{"formula": "alpha-Na2UO4", "xc": "DFT (r2SCAN)", "direction-averaged hole mass m_h (harmonic mean) [m_0]": 3.318}
{"formula": "MgZnO2", "sg": "C2/m", "xc": "DFT (r2SCAN)", "calculated VBM–CBM gap [eV]": 2.80, "measured": "MgZnO2 (alloy, P63mc): band gap 4.5 eV (film)"}
{"formula": "Pb3Hg2Se5", "sg": "R-3m, No. 166", "xc": "DFT (PBEsol)", "average DOS within approximately ±0.2 eV of the Fermi level [states/eV per atom]": 0.108}
{"formula": "Ca4CdSn2", "sg": "R-3m, No. 166", "case": "under 2 GPa pressure", "xc": "DFT (PBEsol)", "average DOS within approximately ±0.2 eV of the Fermi level [states/eV per atom]": 0.244}